DFT results

crystal; space group; case; method; remark; result; lab value
Ti4Pd; I4/mmm; -; DFT (r2SCAN); -; density of states within about 0.2 eV of the Fermi level 1.275 states/eV per atom; -
VRh3; Pm-3m; biaxial ε∥ = -1.6%, (001) plane; PBEsol+SOC; -; mean Fermi velocity 4.729 10⁵ m/s; -
TaMoCo5Ni; P4/mmm; -; r2SCAN+rVV10; -; "density of states within about 0.2 eV of the Fermi level 0.361 states/eV per atom; spin polarisation near the Fermi level -47.66 %; largest spin moment on one atom 0.577 μB"; -
AlW4Mo5; P4/mmm; -; MACE-MPA-0 (machine-learned potential); -; volume 15.7 Å³ per atom; -
IrRhNi2Al4; R-3m; -; rSCAN; doubtful: it includes the strain energy of another functional's geometry; formation energy -0.86 eV per atom; -
C10F8; P21/c; +0.8% uniaxial strain along [010]; rVV10; -; volume 12.0 Å³ per atom; unstrained C10F8 (P21/c): volume = 11.76 Å³/atom (100 K, diffraction)
MgHg3Se2Te2; Cmmm; -; MACE-MPA-0 (machine-learned potential); without LO-TO splitting; highest zone-center phonon frequency 224 cm⁻¹; -
Pd3SeS5; R3; +1% biaxial strain in the (0001) plane; r2SCAN+D3(BJ); -; "lattice constant a 6.271 Å; lattice constant c 14.12 Å; density 5.784 g/cm³; mean distance to the nearest neighbour 2.413 Å; shortest distance from Se to its first shell of neighbours 2.497 Å; longest distance from Se to its first shell of neighbours 2.497 Å"; -
CBr3F; Pnma; 6 GPa; GLLB-SC; doubtful; mean electron effective mass 2.90 electron masses; -
ScInTe2; P-3m1; -; hybrid DFT (HSE06); -; theoretical band gap 0.00 eV; -
Ta2TiWCo8; P-4m2; 4 GPa; DFT (LDA); -; theoretical band gap 0.00 eV; -
Sb3Te4; P63/m; on the lattice of Sb3Se4; PBEsol+D4+SOC; -; density of states within about 0.4 eV of the Fermi level 0.487 states/eV per atom; -
Lu6TeO12; R-3; at the lattice parameters of Bi6TeO12; DFT (r2SCAN); -; "hole mass (harmonic mean over directions) 3.628 m_e; shear modulus (Hill average) 47.00 GPa; Young's modulus (Hill average) 112.6 GPa; elastic constant C11 94.16 GPa; elastic constant C12 20.39 GPa"; -
Ag3PS4; Pmn21; -3.6% uniaxial strain along [010], other dimensions held; GLLB-SC; -; mean electron effective mass 0.26 electron masses; -
Zr2Pt2Se5Te3; Pm; -; rev-vdW-DF2; -; mean distance from the Zr site to its 8 nearest neighbours 2.886 Å; -
Hg2Zn6S7Se; P3m1; -; MACE-MPA-0 (machine-learned potential); -; volume 22.2 Å³ per atom; -
Ba2CdH6; I4/mmm; -; TPSSh; -; volume 14.6 Å³ per atom; -
Sr4Ni3Sb; Pmm2; -; hybrid DFT (HSE06); -; formation energy -0.25 eV per atom; -
GaAlN2; Cm; biaxial ε∥ = +1.5%, (100) plane; DFT (r2SCAN); -; "longest distance from Al to its first shell of neighbours 1.919 Å; strain normal to the (100) plane -0.749 %"; -
Na2CdBr4; Cmmm; -2.25% uniaxial strain along [001]; DFT (LDA); -; volume 26.6 Å³ per atom; -
YTaN2O; P3221; -; DFT (r2SCAN); -; theoretical band gap 2.16 eV; YTaN2O (alloy, Pnma): band gap = 2.1 eV (diffuse reflectance)
Pb3CdSe4; I4/mmm; 4 GPa; hybrid DFT (HSE06); -; volume 26.1 Å³ per atom; -
Li3NbS2Se2; Cmm2; -; DFT (PBEsol); -; volume 28.4 Å³ per atom; -
Pb2HgS2Br2; C2/m; -; DFT (LDA); -; theoretical band gap 1.86 eV; -